DFT results

Q: What does HSE06 give for B20 RuGe (+1% uniaxial strain along [111]) (remark: doubtful)?
A: The computed band gap is 0.56 eV.
In experiments on unstrained RuGe (B20 cubic, P213), the band gap is 0.15 eV (ceramic, electrical resistivity).

Task: estimate the PBEsol result for SrMg2As2 (space group P-3m1, No. 164) (on the lattice of SrMg2P2).
Answer: computed band gap 1.19 eV

Task: estimate the PET-MAD-S 1.6+D3(BJ) (machine-learned potential) result for Mg3ZnO4 (space group R-3m, No. 166) (+1.6% uniaxial strain along [1-100]).
Answer: energy relative to the unstrained cell 2.287 meV/atom and uniaxial stress, positive in tension 4.749 GPa

Task: estimate the PBEsol result for La3YS6 (space group P3m1, No. 156) (-1.5% biaxial strain in the (11-20) plane).
Answer: lowest optical phonon at the zone centre (negative if imaginary) 59.80 cm⁻¹, mean electronic relative permittivity 7.522 and long-wavelength refractive index (mean over directions) 2.743